* silica (C2, no. 5), under biaxial strain of -0.8% in the (010) plane: non-SCC DFTB (tight binding) average volume per atom 14 Å³ per atom; vs observed: unstrained SiO2 (P3221): volume 12.55 Å³/atom (diffraction)
* In2BiSbS6 (Pmn21, no. 31), under biaxial strain of +1.5% in the (100) plane: MACE-MPA-0 (machine-learned potential) average volume per atom 26 Å³ per atom
* Zr-Pd-Au compound Zr2PdAu3 (P4mm, no. 99): optB88-vdW average volume per atom 18 Å³ per atom
* calcium copper gold oxide (Ca2CuAuO4) (P4/mmm, no. 123): r²SCAN average volume per atom 14 Å³ per atom
* ordered W0.5Mo0.5S2 (P-6m2, no. 187), -1% strain applied along the [11-20] axis: GFN1-xTB (tight binding) (remark: doubtful: it relaxed to a cell whose proportions differ from the given one's by over 8%) average volume per atom 17 Å³ per atom
* zirconium carbide (Zr3C2) (P-3m1, no. 164): LDA average volume per atom 15 Å³ per atom
* ordered MgBr0.5I1.5 (Pm, no. 6): rVV10 average volume per atom 33 Å³ per atom
* tetragonal SiS2 (I-42d): PET-OMAD-S (machine-learned potential) average volume per atom 22 Å³ per atom; vs observed: volume 21.34 Å³/atom (diffraction)
* ordered BeZnTe0.5S1.5 (Cm, no. 8): GGA-PBEsol average volume per atom 18 Å³ per atom
* MgIn2Cl4 (C2/m): LDA average volume per atom 24 Å³ per atom
* Ga2SbTe2Se2 (Cm): PET-MAD-S 1.6 (machine-learned potential) average volume per atom 30 Å³ per atom
* W-Rh-Cu compound WRhCu4 (F-43m, no. 216): SCAN average volume per atom 12 Å³ per atom
* BaMgAu (P4/nmm): r²SCAN average volume per atom 31 Å³ per atom
* Ga5PAs3Sb (R3m): r²SCAN average volume per atom 23 Å³ per atom
* indium platinum silicide (InPt2Si2) (C2/m, no. 12): HSE06 average volume per atom 17 Å³ per atom
* Pd-Pt compound PdPt (C2/m, no. 12): PET-MAD-S 1.6 (machine-learned potential) average volume per atom 15 Å³ per atom
* potassium gold carbide (KAuC2) (P42/mmc, no. 131): optB88-vdW average volume per atom 25 Å³ per atom
* Pt-Au-Cu-Zn compound PtAuCuZn (Pmmm, no. 47): GGA-PBEsol average volume per atom 14 Å³ per atom
* tin tantalum niobium oxide (SnTaNbO6) (Cm, no. 8), under biaxial strain of -1% in the (001) plane: r²SCAN average volume per atom 15 Å³ per atom
* ordered InAs0.5Sb0.5 (P4/nmm, no. 129): r²SCAN average volume per atom 27 Å³ per atom
* ordered K3AuSe0.5S1.5 (R3, no. 146): GGA-PBEsol average volume per atom 32 Å³ per atom
* Ca-La-In compound CaLaIn4 (Imm2, no. 44), -3% strain applied along the [100] axis: r²SCAN average volume per atom 28 Å³ per atom
* ordered InAs0.25Sb0.75 (Pmm2, no. 25): rMS-RPBEl average volume per atom 34 Å³ per atom
* Y2CuZnAs2O2 (P-4m2, no. 115), under biaxial strain of +1.6% in the (110) plane: r2SCAN+D3(BJ) average volume per atom 17 Å³ per atom
* Ni-In-Sn-Bi compound NiIn2SnBi (P3m1, no. 156): r²SCAN average volume per atom 25 Å³ per atom
* BeCdSn2As4 (I-4): GGA-PBEsol average volume per atom 25 Å³ per atom
* NaBiHf2O6 (Imm2): GGA-PBEsol average volume per atom 13 Å³ per atom
* ordered PbCdSe1.5Te0.5 (Pm, no. 6): GGA-PBEsol average volume per atom 35 Å³ per atom
* Mg-La-Ti compound Mg6LaTi (P4/mmm, no. 123): PET-OMat-S (machine-learned potential) (remark: not the ground state) average volume per atom 24 Å³ per atom
* francium rubidium tantalum oxide (FrRb2TaO4) (I-42m, no. 121), under biaxial strain of +2% in the (001) plane: r²SCAN average volume per atom 24 Å³ per atom
* niobium titanium silicide (NbTiSi4) (C2/m, no. 12): SG4 average volume per atom 14 Å³ per atom
* tetragonal cesium superoxide: HSE06 average volume per atom 24 Å³ per atom; vs observed: volume 24.55 Å³/atom (diffraction)